{"formula": "Bi2RuFeO6", "sg": "R3", "case": "+3% uniaxial strain along [0001], other dimensions held", "xc": "DFT-PBE", "density of states within about 0.2 eV of the Fermi energy [states/eV per atom]": 0.682, "spin polarization around the Fermi energy [%]": 43.50, "highest spin moment of any atom [μ_B]": 3.491, "strain energy [meV atom⁻¹]": 2.800, "uniaxial tensile stress (negative in compression) [GPa]": 2.696}
{"formula": "beta-Sn", "sg": "I41/amd", "case": "+3% biaxial strain in the (001) plane, other dimensions held", "xc": "TPSS", "density of states within about 0.2 eV of the Fermi energy [states/eV per atom]": 0.519, "avg. Fermi velocity v_F [10⁵ m/s]": 12.34, "strain energy [meV atom⁻¹]": 17.74, "average in-plane stress (tensile positive) [GPa]": 3.133}
{"formula": "TlAl₂CAs", "sg": "P4mm, no. 99", "case": "+1% biaxial strain in the (001) plane", "xc": "DFT-PBEsol", "strain energy [meV atom⁻¹]": 1.526, "average in-plane stress (tensile positive) [GPa]": 1.243}
{"formula": "Bi₄Sb₂Se₉", "case": "two-dimensional (2D) nanosheet", "xc": "hybrid DFT (HSE06)", "VBM depth below vacuum [eV]": 5.90}
{"formula": "Pt₂Pd₄GeSi₂", "sg": "Amm2, no. 38", "case": "+1.6% uniaxial strain along [001], other dimensions held", "xc": "SevenNet-l3i5 (machine-learned potential)", "strain energy [meV atom⁻¹]": 2.274, "uniaxial tensile stress (negative in compression) [GPa]": 2.945}
{"formula": "Ti₆IrPd", "sg": "P-6m2, no. 187", "xc": "SevenNet-l3i5 (machine-learned potential)", "elastic stiffness constant C11 [GPa]": 140.3, "elastic stiffness constant C12 [GPa]": 153.0, "elastic stiffness constant C13 [GPa]": 129.0, "elastic stiffness constant C33 [GPa]": 174.7, "elastic stiffness constant C44 [GPa]": -1.59}
{"formula": "GaAlO₃", "sg": "Cm, no. 8", "xc": "PBE0@PBE", "theoretical smallest direct gap [eV]": 5.876, "lab value": "GaAlO3 (alloy, R-3c): band gap 6.45 eV (film, XPS energy-loss onset)"}
{"formula": "magnesium metasilicate ilmenite", "case": "-1% biaxial strain in the (0001) plane", "xc": "mBJ", "theoretical smallest direct gap [eV]": 7.957, "lab value": "unstrained MgSiO3 (enstatite, Pbca): band gap 8.8 eV (300 K, normal-incidence specular reflectance)"}
{"formula": "Na₃OCl", "sg": "Pm-3m, no. 221", "case": "-2% biaxial strain in the (111) plane", "xc": "DFT-PBEsol", "remark": "without LO-TO splitting", "top zone-centre optical mode [cm-1]": 434}
{"formula": "Ba₄SrSn₅O₁₅", "sg": "P4/mmm, no. 123", "xc": "DFT (LDA)", "V/N [A^3/atom]": 13.5}
{"formula": "HgInGaTe₄", "sg": "Aem2, no. 39", "xc": "PET-MAD-S 1.6+D3(BJ) (machine-learned potential)", "K_0 [GPa]": 30}
{"formula": "Y₂FeAlO₆", "sg": "Fm-3m, no. 225", "xc": "LAK", "density of states within about 0.2 eV of the Fermi energy [states/eV per atom]": 0.425, "spin polarization around the Fermi energy [%]": -100, "highest spin moment of any atom [μ_B]": 0.883}